Computed values

We ran r2SCAN+rVV10 on Fe2Sb3 (space group R-3c) (+1.5% (0001) biaxial strain, out-of-plane dimension fixed) (remark: doubtful) and found that its orbital moment of the most magnetic element is 0.097 μB, its energy relative to the unstrained cell is 3.536 meV/atom and its mean in-plane stress, positive in tension is 1.814 GPa.
We ran PET-OMAD-S+D3(BJ) (machine-learned potential) on C6H6BrN (space group P21/m) (at p = 3 GPa) and found that its lowest optical phonon at the zone centre (negative if imaginary) is 24.96 cm⁻¹.
We ran HSE06 on LaPtBiO (space group P4/nmm) and found that its theoretical band gap is 0.0 eV.
When Cd2Pb2SSe2Te (space group Amm2) is calculated with r2SCAN (remark: doubtful), the mean electron effective mass is 0.36 m_e.
We ran WC on Cr3CoAl4 (space group P4/mmm) and found that its density of states within about 0.2 eV of the Fermi level is 0.529 states/eV per atom, its spin polarisation near the Fermi level is -20.90 % and its largest spin moment on one atom is 2.539 μB.
We ran MACE-MPA-0 (machine-learned potential) on PbZnSSe (space group P63mc) and found that its formation energy is -0.5 eV/atom.
When antiperovskite Ba3SnO (space group Pm-3m) (+3% biaxial strain in the (001) plane) is calculated with r2SCAN, the volume is 34 Å³/atom. In the lab, unstrained Ba3SnO (Pm-3m) shows a volume of 32.34 Å³/atom (diffraction).
When ordered CdAl0.5In1.5S4 (space group R-3m) is calculated with PBEsol, the volume is 22 Å³/atom.
We ran SCAN on KAlS2 (space group C2) and found that its mean electron effective mass is 0.39 m_e.
We ran PBEsol+SOC on Ti2Pd2Co2ZnAl (space group P-4m2) and found that its density of states within about 0.2 eV of the Fermi level is 0.508 states/eV per atom.
When Li2ZnGeS4 (space group Aem2) is calculated with SevenNet-l3i5+D3(BJ) (machine-learned potential), the bulk modulus is 49 GPa.
When Ti4CoAl3 (space group Cm) (+1% (001) biaxial strain, out-of-plane dimension fixed) is calculated with PBEsol, the density of states within about 0.2 eV of the Fermi level is 0.955 states/eV per atom, the energy relative to the unstrained cell is 2.588 meV/atom and the mean in-plane stress, positive in tension is 2.693 GPa.
We ran HISS on La2Ni2O7 (space group Fd-3m) and found that its volume is 12 Å³/atom.
When HfTaAl (space group P63/mmc) is calculated with PET-OMAD-S (machine-learned potential), the lowest optical phonon at the zone centre (negative if imaginary) is 53.46 cm⁻¹.
When WVRe2Te8 (space group Imm2) is calculated with rev-vdW-DF2, the formation energy is 0.0 eV/atom.
We ran HSE06 on chalcopyrite AgGaTe2 (+1% biaxial strain parallel to (001)) and found that its volume is 31 Å³/atom. Experiment gives unstrained AgGaTe2 (I-42d) a volume of 29.51 Å³/atom (diffraction).
When H3Se2 (space group P1) (at 3 GPa) is calculated with TASK, the theoretical band gap is 2.8 eV.
We ran LDA on CaMn2C2 (space group Fddd) (ISPIN = 1) and found that its density of states within about 0.2 eV of the Fermi level is 1.119 states/eV per atom.
We ran PET-OMAD-S (machine-learned potential) on Al5Ga3N6Sb2 (space group Cm) and found that its shear modulus (Hill average) is 56.93 GPa, its Young's modulus (Hill average) is 146.1 GPa, its Poisson's ratio (Hill average) is 0.283, its longitudinal speed of sound in a polycrystal is 6.190 km/s, its transverse speed of sound in a polycrystal is 3.406 km/s and its elastic Debye temperature is 466.7 K.
We ran EAM (force field) on FePd3Ni4 (space group Immm) and found that its lowest optical phonon at the zone centre (negative if imaginary) is 106.2 cm⁻¹.
We ran v2-sregTM on InVF6 (space group Fm-3m) and found that its spin polarisation near the Fermi level is 100 % and its largest spin moment on one atom is 1.852 μB.
When Al5BP6 (space group C2/m) is calculated with SevenNet-0 (machine-learned potential), the shear modulus (Hill average) is 71.82 GPa, the Young's modulus (Hill average) is 172.4 GPa, the Poisson's ratio (Hill average) is 0.200, the longitudinal speed of sound in a polycrystal is 7.999 km/s, the transverse speed of sound in a polycrystal is 4.899 km/s and the elastic Debye temperature is 648.2 K.
We ran WC on ordered LiTaSe1.5S0.5 (space group P3m1) and found that its mean electron effective mass is 0.44 m_e.
We ran PBEsol on TiPdNiAl (space group P-6m2) (keeping the HfPdNiAl lattice) and found that its theoretical band gap is 0.0 eV.